DFT results

[mBEEF] Cd₂Pd₆B (Fm3̄m, no. 225): formation energy = -0.43 eV/atom
[DFT (PBEsol)] Ag₂SiTe₃ (Imm2, no. 44), under uniaxial strain of +1.5% in the [100] direction: strain energy = 0.761 meV/atom, uniaxial stress σ (positive in tension) = 0.560 GPa
[DFT (PBEsol)] Ni₂TiO₄ (Fd3̄m, no. 227): direction-averaged hole mass m_h (harmonic mean) = 1.680 m_e, maximum local spin moment = 1.497 Bohr magnetons
[r2SCAN meta-GGA] OsTlBr6 (R-3m), +1.5% uniaxial strain along [11-20], other dimensions held: mean NN distance = 2.591 Å, shortest bond length from Br to its first coordination sphere = 2.468 Å, largest Br–ligand distance in the first coordination shell = 2.468 Å
[HSE06 hybrid DFT] BaCaBi (P4/nmm, no. 129): C33 = 34.64 GPa, C44 = 5.27 GPa, polycrystalline Poisson's ratio ν (Hill average) = 0.292, polycrystalline longitudinal elastic wave velocity v_l = 2.588 km/s, aggregate shear-wave velocity V_S = 1.402 km/s, elastic Debye temperature θ_D = 136.5 K
[DFT (PBEsol)] Ga₂CrTeO₈ (Cmmm, no. 65), +1.2% (001) biaxial strain: DOS near E_F (about ±0.4 eV) = 0.188 states/eV per atom, degree of spin polarisation around E_F = 89.65 %, maximum local spin moment = 1.962 Bohr magnetons, mean in-plane stress (negative in compression) = 4.008 GPa
[SCAN+rVV10] Ru2Ir9Co (P4/mmm), at 4.5 GPa: magnetic moment = 0.17 μB per atom
[PET-MAD-S 1.6 (machine-learned potential)] YAg₂Al₂ (I4/mmm, no. 139) (remark: without LO-TO splitting): maximum zone-center phonon frequency (no LO-TO splitting) = 293 cm⁻¹
[PBEsol+D3] perovskite KMgF₃: average volume per atom = 12.7 A^3/atom; vs measured: volume = 12.67 Å³/atom (diffraction)
[HSE06 hybrid DFT] YAgCuSn (F4̄3m, no. 216), lattice fixed to that of YAgCuPb: DOS near E_F (about ±0.2 eV) = 0.261 states/eV per atom
[r2SCAN+rVV10] Sc₂SnGeSb₂Te₈ (Pm, no. 6): average volume per atom = 30.7 A^3/atom
[LAK] YGe₂TaO₈ (I4̄m2, no. 119), under uniaxial strain of +3% in the [001] direction: electron effective mass m* = 1.75 m_e